Within r²SCAN, LaPrCl6 in P-6 (+0.8% biaxial strain in the (0001) plane) is found to have a magnetic moment of 0.25 μ_B/atom.
MnFeCoNi in Pmm2 (-0.8% biaxial strain in the (001) plane) was studied in GGA-PBEsol, where its magnetic moment equals 0.91 μ_B/atom. In the lab, unstrained MnFeCoNi (fcc, Fm-3m) shows a saturation moment per atom of 0.19 μB (as-cast, not at 0 K).
Within GGA-PBE, Ca$_{2}$AsVO$_{6}$ in I4/m (remark: doubtful: the run may have ended in a false, metastable or unconverged electronic or spin state) is found to have a magnetic moment of 0.19 μ_B/atom.
FeNi2Ge in P4/mmm (+2% biaxial strain in the (001) plane) was studied in LDA (remark: not the ground state), where its magnetic moment equals 0.59 μ_B/atom.
Within PW91, cubic perovskite calcium manganese oxide (remark: not the ground state) is found to have a magnetic moment of 0.60 μ_B/atom.
Within rSCAN, cubic perovskite strontium cobaltate (-3% biaxial strain in the (001) plane, other dimensions held) is found to have a magnetic moment of 0.53 μ_B/atom. Measurements on unstrained SrCoO3 (cubic perovskite, Pm-3m) find a saturation moment per atom of 0.5 μB.
Sr3Fe2O5Br2 in I4/mmm was studied in PBE+D2, where its magnetic moment equals 0.67 μ_B/atom.
Within rev-vdW-DF2, manganous chloride in C2/m is found to have a magnetic moment of 0.00 μ_B/atom.